DFT results

## ordered LaGaTe1.5Se0.5 (No. 6)
HSE06 results
mass per unit volume: 6.506 g/cm3
mean nearest-neighbor separation: 2.819 Å
unit-cell edge length a: 6.175 Å
unit-cell edge length b: 4.374 Å
c-axis length: 8.307 Å
interaxial angle β in the conventional cell: 90.22 degrees

## CsBe2BO3F2 (No. 155)
PBEsol results
mass per unit volume: 3.374 g/cm3
mean nearest-neighbor separation: 1.625 Å
unit-cell edge length a: 4.466 Å
c-axis length: 21.18 Å
average distance from the Cs site to its 6 nearest neighbors: 2.950 Å
expt.: a = 4.457, c = 21.31 Å (293 K, diffraction)

## InGa2As3 (No. 119)
r²SCAN results
remark: doubtful: two programs disagree under PBEsol
mass per unit volume: 5.393 g/cm3

## LaSnSiSb (No. 47)
r²SCAN results
mass per unit volume: 6.624 g/cm3
mean nearest-neighbor separation: 3.237 Å
average distance d_avg from Sn to the 12 nearest atoms: 3.311 Å
average distance d_avg from Si to the 12 nearest atoms: 3.311 Å

## Sr2InO3H (I4mm)
r²SCAN results
mass per unit volume: 5.137 g/cm3
mean nearest-neighbor separation: 2.215 Å
unit-cell edge length a: 4.160 Å
c-axis length: 12.66 Å
average distance from the In site to its 5 nearest neighbors: 2.099 Å

## Sc3IrRh2Ga3 (No. 189)
r²SCAN results
mass per unit volume: 8.296 g/cm3
mean nearest-neighbor separation: 2.669 Å
unit-cell edge length a: 7.327 Å
c-axis length: 3.195 Å
average distance from the Ir site to its 9 nearest neighbors: 2.685 Å

## MoNiAl2 (No. 225), (001) plane strained biaxially by +2%
PBEsol results
mass per unit volume: 6.384 g/cm3
mean nearest-neighbor separation: 2.603 Å
distance from molybdenum to the closest atom in its first coordination shell: 2.603 Å
longest Mo bond length in the first coordination shell: 2.603 Å
lattice strain Δd/d0 of the (001) planes: -2.149 %

## Mg2Sr (No. 227)
PBEsol results
mass per unit volume: 2.473 g/cm3
mean nearest-neighbor separation: 3.369 Å
unit-cell edge length a: 9.012 Å
average distance from the Sr site to its 16 nearest neighbors: 3.778 Å

## CaIrRhO6 (No. 149)
PBEsol results
mass per unit volume: 6.347 g/cm3
mean nearest-neighbor separation: 1.980 Å
unit-cell edge length a: 5.194 Å
c-axis length: 4.829 Å
average distance from the Ca site to its 6 nearest neighbors: 2.368 Å

## ReSn4 (I4/mmm)
PBEsol results
mass per unit volume: 8.940 g/cm3
mean nearest-neighbor separation: 2.747 Å
unit-cell edge length a: 4.488 Å
c-axis length: 12.19 Å
average distance from the Re site to its 8 nearest neighbors: 2.747 Å

## cubic perovskite BaCrO3 (Pm-3m)
r²SCAN results
remark: not the ground state
mass per unit volume: 6.560 g/cm3
mean nearest-neighbor separation: 2.120 Å
unit-cell edge length a: 3.916 Å
average distance from the Cr site to its 6 nearest neighbors: 1.958 Å

## NaIrSSe (R3m)
HSE06 results
mass per unit volume: 5.898 g/cm3
mean nearest-neighbor separation: 2.478 Å
unit-cell edge length a: 3.710 Å
c-axis length: 23.12 Å
average distance from the Na site to the atoms in its nearest-neighbour shell: 2.600 Å

## CsLiZn2P2 (P-3m1)
r²SCAN results
mass per unit volume: 4.304 g/cm3
mean nearest-neighbor separation: 2.642 Å
unit-cell edge length a: 4.070 Å
c-axis length: 8.945 Å
average distance from the Li site to its 12 nearest neighbors: 2.794 Å

## ZnGa2GeN4 (No. 25)
r²SCAN results
mass per unit volume: 6.024 g/cm3
mean nearest-neighbor separation: 1.882 Å
unit-cell edge length a: 3.175 Å
unit-cell edge length b: 6.422 Å
c-axis length: 4.508 Å
average distance from the Ge site to its 4 nearest neighbors: 1.887 Å

## MgHfAu2Si2 (P-6m2)
r²SCAN results
mass per unit volume: 10.42 g/cm3
mean nearest-neighbor separation: 2.585 Å
unit-cell edge length a: 4.160 Å
c-axis length: 6.945 Å
average distance from the Hf site to its 14 nearest neighbors: 3.018 Å

## VP (Pnma)
PBEsol results
mass per unit volume: 5.271 g/cm3
mean nearest-neighbor separation: 2.328 Å
unit-cell edge length a: 5.465 Å
unit-cell edge length b: 3.090 Å
c-axis length: 6.112 Å
average distance from the V site to its 6 nearest neighbors: 2.409 Å
expt.: VP (P63/mmc): density = 4.993 g/cm³ (X-ray)

## Pt2AgGa2 (No. 164)
r²SCAN results
mass per unit volume: 12.34 g/cm3
mean nearest-neighbor separation: 2.528 Å
unit-cell edge length a: 4.361 Å
c-axis length: 5.208 Å
average distance from the Ag site to its 6 nearest neighbors: 2.730 Å

## GaIn6P2As5 (R3m)
r²SCAN results
mass per unit volume: 5.274 g/cm3
mean nearest-neighbor separation: 2.562 Å
unit-cell edge length a: 4.234 Å
c-axis length: 72.71 Å
average distance from the In site to its 4 nearest neighbors: 2.609 Å

## Zr2VMoGa2 (No. 115)
r²SCAN results
mass per unit volume: 7.446 g/cm3
mean nearest-neighbor separation: 2.690 Å
unit-cell edge length a: 3.741 Å
c-axis length: 7.469 Å
average distance from the Zr site to its 5 nearest neighbors: 2.788 Å

## Ti2Pt2NiCuZn2 (No. 115)
r²SCAN results
mass per unit volume: 11.02 g/cm3
mean nearest-neighbor separation: 2.612 Å

## GaAlSTe2 (No. 9)
r²SCAN results
mass per unit volume: 4.338 g/cm3
mean nearest-neighbor separation: 2.390 Å
unit-cell edge length a: 6.997 Å
unit-cell edge length b: 12.33 Å
c-axis length: 7.182 Å
interaxial angle β in the conventional cell: 108.4 degrees

## Ir2ZnGe (Fm-3m)
r²SCAN results
mass per unit volume: 15.73 g/cm3
mean nearest-neighbor separation: 2.616 Å
unit-cell edge length a: 6.042 Å
average distance from the Ir site to its 8 nearest neighbors: 2.616 Å

## Mo2BSn (P63/mmc)
r²SCAN results
mass per unit volume: 8.897 g/cm3
mean nearest-neighbor separation: 2.358 Å
unit-cell edge length a: 3.217 Å
c-axis length: 13.38 Å
average distance from the Sn site to its 6 nearest neighbors: 2.875 Å

## BaLaCuSe3 (No. 63)
HSE06 results
mass per unit volume: 5.668 g/cm3
mean nearest-neighbor separation: 2.712 Å
unit-cell edge length a: 4.301 Å
unit-cell edge length b: 14.05 Å
c-axis length: 11.18 Å
average distance from the La site to its 6 nearest neighbors: 2.990 Å